First-principles data

- ordered In0.6Ga0.4P0.2Sb0.8 in Imm2, (1 0 0) face, 8.8-Å-thick slab: r²SCAN average nearest-neighbour interatomic distance 2.648 Å, film thickness measured between the outermost atomic centers 8.182 Å, minimum distance between any two atoms 2.336 Å
- Al2Se3 in P3m1, 2D sheet, 3 ML: r²SCAN+D3(BJ) cleaving energy 0.55 J m⁻²
- AlIn2N3 in P-3m1: GGA-PBEsol calculated band gap 1.16 eV
- CoFe7 in I4/mmm, (1 0 0) face, 4.0-Å-thick slab: PBEsol+SOC net spin moment 2.59 μ_B/atom
- Sn3Ag4Se8 in R-3m, neutral Se-on-Sn antisite (Se(Sn)), 30-atom supercell: GGA-PBEsol density of electronic states g(E) within roughly 0.4 eV on either side of the Fermi level 0.322 states/eV per atom
- W2CuCaO8 in P-1, neutral O monovacancy (V(O)) (site 3 of 4), 36-atom supercell: GGA-PBEsol net spin magnetic moment per cell 1 μB, largest atomic spin magnetic moment 0.444 μB
- Ni2ZrSi2 in I4/mmm, Cd substitutional on Zr (Cd(Zr)), 1 out of 5: r²SCAN density of electronic states g(E) within roughly 0.4 eV on either side of the Fermi level 0.520 states/eV per atom
- Zn5MgS2Se4 in Cm: vdW-DF2 calculated maximum bandgap in the neighbourhood of the Fermi energy 1.669 eV, calculated energy of the lowest unoccupied state relative to the highest occupied state 1.669 eV
- haydeeite (MgH6Cu3O6Cl2), neutral O monovacancy (V(O)), relative to the pure elements, supercell of 36 atoms: N12 (remark: doubtful: it includes the strain energy of another functional's geometry) formation enthalpy 2.96 eV
- ordered Ag2HgSi0.5Ge0.5Se2Te2 in C2: HSE12s (remark: doubtful: it includes the strain energy of another functional's geometry) mixing energy relative to Ag2HgGeSe2Te2 and Ag2HgSiSe2Te2 in the C2 structure 0.633 meV atom⁻¹
- Pt8CoAuZn6 in Cmmm: r²SCAN average volume per atom 14.5 Å^3/atom
- ordered Zn0.75Cd0.25O2 in R-3: MACE-MPA-0 (machine-learned potential) isotropic aggregate V_S 2.825 km s⁻¹, Debye temperature from elastic constants 426.6 K
- LiRaFeF6 in P312: EV93 largest atomic spin magnetic moment 4.192 μB
- SnGa2Te in I-42d, (1 1 0) face, 8.7-Å-thick slab: HSE (remark: doubtful: it includes the strain energy of another functional's geometry) surface formation energy 0.46 J m⁻²
- Ta2WMn in P4/mmm, (110) surface, 11.0 Å film: WC density of electronic states g(E) within roughly 0.2 eV on either side of the Fermi level 0.866 states/eV per atom
- ordered Ga0.4Al0.6As0.8Sb0.2 in Imm2, neutral As-on-Al antisite (As(Al)) (site 1 of 3), 30-atom supercell: HSE calculated maximum bandgap in the neighbourhood of the Fermi energy 0.511 eV, calculated energy of the lowest unoccupied state relative to the highest occupied state 0.511 eV
- TaMo8 in I4/mmm, (110) surface, 20.0 Å film: r²SCAN+SOC density of electronic states g(E) within roughly 0.2 eV on either side of the Fermi level 0.630 states/eV per atom
- Ti2CoS4 in C2/m, (1 0 0) face, 16.4-Å-thick slab: HSE calculated band gap 0.00 eV
- FeNi2 in P-62m: LDA net spin moment 1.32 μ_B/atom; vs measured: FeNi2 (alloy, Fm-3m): saturation moment per atom 1.444 μB (2 K, SQUID)
- ordered AlP0.5Sb0.5 in I-42d, (1 1 0) face, 4.1-Å-thick slab: PET-OMat-S (machine-learned potential) surface formation energy 0.54 J m⁻²
- Au2SrP in I-4m2, (1 0 0) face, 8.7-Å-thick slab: r²SCAN CBM depth below vacuum 3.54 eV
- SnPd2Se3 in P-3m1, (0001) face, 10.0-Å-thick slab: r²SCAN+SOC density of electronic states g(E) within roughly 0.2 eV on either side of the Fermi level 0.601 states/eV per atom
- Pt6MnY in P4/mmm, Pd substitutional on Pt (Pd(Pt)) (next to 8 Pt and 4 Y), 1 out of 24: r²SCAN lattice parameter along the a axis 4.005 Å, lattice constant c 8.032 Å, avg. dopant–NN distance (12 neighbors) 2.886 Å, atomic volume change ΔΩ/Ω_0 -0.046 %
- Rh2Sc3Mg3 in P-62m, neutral Sc monovacancy (V(Sc)), 24-atom supercell: r²SCAN density of electronic states g(E) within roughly 0.4 eV on either side of the Fermi level 0.669 states/eV per atom
- In2Ba2O5 in C2/m: HSE average volume per atom 17.2 Å^3/atom; vs measured: In2Ba2O5 (Ima2): volume 16.97 Å³/atom (diffraction)
- Sn2AgAu3 in Cmcm: r²SCAN lattice parameter along the a axis 12.25 Å, b-axis length 7.534 Å, lattice constant c 5.713 Å, density 11.79 g/cc, average nearest-neighbour interatomic distance 2.808 Å, minimum distance between any two atoms 2.803 Å
- ZnPt2MgSr in I-4m2, Ca substitutional on Sr (Ca(Sr)), 1 out of 5: GGA-PBEsol substitution energy 0.00 eV
- Al3Ag2Cu2 in P1: HSE density of electronic states g(E) within roughly 0.4 eV on either side of the Fermi level 0.239 states/eV per atom, highest zone-center phonon frequency of the computed cell 304.0 cm-1, mixing energy relative to Ag4Al3 and Cu4Al3 in the R3 structure 20.83 meV atom⁻¹
- K2TiSnO6 in P4mm, As substituting for Sn, 1 in 4: HSE (remark: doubtful: the cell isn't fully relaxed) density of electronic states g(E) within roughly 0.4 eV on either side of the Fermi level 0.135 states/eV per atom, spin polarization near the Fermi level -75.92 %, net spin magnetic moment per cell 7 μB, largest atomic spin magnetic moment 0.570 μB
- Zr10Si7 in P-31m: r²SCAN+D3(BJ) density of electronic states g(E) within roughly 0.4 eV on either side of the Fermi level 0.547 states/eV per atom
- Cu4ZnCoPb2Se8 in Amm2: r²SCAN (remark: doubtful: it includes the strain energy of another functional's geometry) heat of formation -0.35 eV atom⁻¹
- Bi2LuO4At in P4/mmm: r²SCAN calculated maximum bandgap in the neighbourhood of the Fermi energy 0.927 eV, calculated energy of the lowest unoccupied state relative to the highest occupied state 0.927 eV